PBE predicts that ordered Nb0.5Ta0.5 (space group No. 123) has a volume of 18 Å3/atom.
PET-MAD-S 1.6 (machine-learned potential) predicts that YSc3GaN5 (space group R3m) has a C44 of 108.1 GPa.
PET-OMat-S+D3(BJ) (machine-learned potential) gives ordered W0.5Mo0.5Si2 (space group No. 3) (+4.5% axial strain in the [100] direction) a volume of 13 Å3/atom.
PBE gives ZnPbSSe (space group No. 25) a theoretical density of 5.981 g/cm3, an average nearest-neighbor distance ⟨dNN⟩ of 2.596 Å, an a of 4.141 Å, a lattice parameter b of 5.559 Å, a cell parameter along the c axis of 4.627 Å and an average distance from the Zn site to its 6 nearest neighbors of 3.030 Å.
r2SCAN+rVV10 predicts that CdPbS2 (space group No. 187) has a volume of 31 Å3/atom.
r2SCAN gives 2H-CoAgO2 (space group No. 194) a volume of 11 Å3/atom.
PBEsol gives ZrWN2 (space group P-3m1) a frequency of the lowest Γ-point optical mode (negative values denote imaginary frequencies) of 161.4 1/cm.
RPBE predicts that Sc3YAlN5 (space group R3m) has a calculated band gap Eg of 0.2 eV.
PET-OMat-S (machine-learned potential) gives ordered Hf0.125Ti0.875Si (space group No. 8) a K0 of 145 GPa.
r2SCAN gives Al3ScN4 (space group P-43m) a calculated direct gap Eg,dir of 4.189 eV.
PBEsol gives CuNi4Co2Fe (space group No. 25) a magnetic moment per atom of 1.0 Bohr magnetons per atom.
r2SCAN predicts that ordered Cd0.2Zn0.8O (space group No. 119) has an a of 3.281 Å, a cell parameter along the c axis of 23.55 Å, a theoretical density of 5.946 g/cm3 and an average nearest-neighbor distance ⟨dNN⟩ of 2.000 Å.
PBE gives MoVN2 (space group No. 123) (pressure: 3 GPa) (remark: doubtful) a magnetic moment per atom of 0.1 Bohr magnetons per atom.
PBE predicts that ordered PbS0.5Te0.5 (space group No. 156) has a frequency of the lowest Γ-point optical mode (negative values denote imaginary frequencies) of 32.26 1/cm.
SevenNet-l3i5 (machine-learned potential) predicts that CaCuHfO4 (space group I4mm) has a frequency of the lowest Γ-point optical mode (negative values denote imaginary frequencies) of -56.95 1/cm.
r2SCAN+rVV10 predicts that AlB3As4 (space group Imm2) (at 3 GPa) (remark: doubtful: the average over energy may be far from the value at the Fermi level itself, and can even change the other way) has a N(E) within ~0.4 eV of EF of 0.139 states/eV per atom.
PBE gives a 2D slab of ordered SnS0.25Te1.75 (keeping the Mo4STe7 lattice) a N(E) within ~0.2 eV of EF of 0.488 states/eV per atom.
GW (G₀W₀@PBEsol) gives Al2InP2As (space group No. 44) a calculated direct gap Eg,dir of 1.803 eV.
HSE06@PBE predicts that Ge3SiO8 (space group C2/m) (-1% uniaxial strain along [001]) has a calculated direct gap Eg,dir of 4.328 eV.
PBEsol gives Mn3TeO6 (space group No. 148) a volume of 12 Å3/atom. As measured, it has a volume of 12.11 Å³/atom (293 K, diffraction).
rev-vdW-DF2 predicts that ScGa3B2N6 (space group No. 156) has a calculated band gap Eg of 0.0 eV.
PBE+D3(BJ) predicts that MoSSe (space group No. 187) (+2.25% [11-20]/[1-100] shear strain) has an average electron effective mass of 0.64 m0.
PET-OMat-S (machine-learned potential) gives a 2D slab of NiI2 a frequency of the lowest Γ-point optical mode (negative values denote imaginary frequencies) of 67.75 1/cm.
PBEsol predicts that Li3P (space group No. 191) has a theoretical density of 1.107 g/cm3, an average nearest-neighbor distance ⟨dNN⟩ of 2.441 Å, an a of 4.351 Å, a cell parameter along the c axis of 4.738 Å and an average distance from the P site to its 8 nearest neighbors of 2.476 Å. In experiments on Li3P (Na3As type, P63/mmc), the density is 1.43 g/cm³ (298 K).
LDA predicts that rhombohedral LaAlO3 (space group R-3c) (+0.8% uniaxial strain along [1-100]) has a static relative permittivity of 25. Measurements on unstrained LaAlO3 (R-3c) find a static permittivity of 24 (single crystal, 300 K, at 10 GHz).
HSE06 predicts that Ti2ScLuO7 (space group No. 15) (remark: doubtful: it includes the strain energy of another functional's geometry) has an energy relative to the C2 ordering of 4.888 meV per atom.
r2SCAN+rVV10 predicts that In2Sc2YN5 (space group No. 63) has a calculated band gap Eg of 1.3 eV.
PBEsol predicts that Cu3Au-type Ir3Hf (remark: without LO-TO splitting) has a highest optical phonon frequency at Γ of 179 1/cm.
r2SCAN gives a sheet of HfSn3S8 (+2% biaxial strain in its plane) a calculated direct gap Eg,dir of 1.358 eV.
SevenNet-0 (machine-learned potential) predicts that In4C3 (space group R-3m) has a shear modulus (VRH average) of 50.49 GPa, a VRH-averaged elastic modulus E of 134.6 GPa, a C11 of 206.7 GPa, a C12 of 111.1 GPa, a C13 of 81.57 GPa and a C33 of 241.8 GPa.
PBEsol predicts that ordered Hf0.5Zr0.5C (space group No. 166) ((0001) biaxial strain, ε = -1%) has a frequency of the lowest Γ-point optical mode (negative values denote imaginary frequencies) of 168.3 1/cm.
PBEsol predicts that MgSiAs2 (space group No. 122) (keeping the MgSiP2 lattice) (remark: doubtful) has a one-third of the trace of the high-frequency dielectric tensor of 9.880 and a long-wavelength index of refraction (isotropic average) of 3.143.